Calculated properties

At the r²SCAN+rVV10 level, hexagonal BN in P-6m2 (remark: without LO-TO splitting) shows a top optical phonon of 1367 cm⁻¹. In experiments on BN (hexagonal, AA' stacking, P63/mmc), the highest zone-centre phonon is 1366 cm⁻¹ (Raman spectroscopy). According to GGA-PBEsol, monoclinic HfGe4SiN8 in C2/m (-0.75% uniaxial deformation along [001]) has a longest distance from N to its first shell of neighbours of 2.110 Å and a mean transverse strain of 0.166 %. According to RPBE, rhombohedral BiCd2Cl in R3m has an energy of formation of -0.31 eV per atom. At the SevenNet-0 (machine-learned potential) level, CsCl-type AlRu shows a shear modulus (Hill average) of 57.54 GPa, a Young's modulus (Hill average) of 155.8 GPa, an elastic constant C11 of 241.2 GPa, an elastic constant C12 of 144.9 GPa, an elastic constant C44 of 64.84 GPa and a Poisson's ratio (Hill average) of 0.353. In the lab, it shows a shear modulus of 106 GPa (polycrystal, experimental column of Table 8), a Young's modulus of 267 GPa and a Poisson's ratio of 0.28 (polycrystal, experimental column of Table 8). According to PBE+D3(BJ), HfTe2 in P-3m1 (-1.2% uniaxial strain along [0001]) has a lowest optical phonon at the zone centre (negative if imaginary) of 103.9 cm⁻¹. At the GGA-PBE level, a sheet of BiSbSeTe2 (-1% biaxial strain in its plane) shows an electron affinity of 4.34 eV. At the DFT-LDA level, W2SnS6 in P3m1 shows a volume of 18.3 Å³ per atom. At the r²SCAN level, cubic Rh2P in Fm-3m (same cell size and shape as Rh2As) shows a bulk modulus of 143 GPa. According to WC, tetragonal InSc2YN4 in I-4m2 (biaxial ε∥ = +1%, (001) plane) has a calculated smallest direct gap of 0.732 eV. At the GGA-PBEsol level, orthorhombic Hg3Sb in Pmmm shows a lowest optical phonon at the zone centre (negative if imaginary) of 20.59 cm⁻¹. At the GGA-PBEsol level, tetragonal ZrSnSi2O8 in I-4m2 shows an elastic constant C13 of 146.6 GPa, an elastic constant C33 of 449.6 GPa, an elastic constant C44 of 94.74 GPa, a Poisson's ratio (Hill average) of 0.303, a longitudinal speed of sound in a polycrystal of 8.169 km/s and a transverse speed of sound in a polycrystal of 4.346 km/s. At the PBE+D3(BJ) level, trigonal Mo2S2SeTe in P3m1 shows an energy of formation of -0.70 eV per atom. According to Tersoff (force field), monoclinic CSi7 in Cm (biaxial ε∥ = +1.5%, (001) plane) has an energy relative to the unstrained cell of 4.271 meV/atom and a mean in-plane stress, positive in tension of 2.648 GPa. According to r²SCAN+rVV10, monoclinic Sn3BaO4 in Cm has a mean electron mass of 0.54 electron masses. According to GGA-PBEsol, cubic FeNi4CuS8 in F-43m (-1% uniaxial deformation along [111]) has a volume of 14.5 Å³ per atom. At the GGA-PBE level, L12 TiCo3 in Pm-3m shows a density of 7.985 g/cm³, a mean distance to the nearest neighbour of 2.547 Å, a lattice constant a of 3.602 Å and a mean distance from the Ti site to its 12 nearest neighbours of 2.547 Å. As measured, it has a = 3.614 Å (cubic).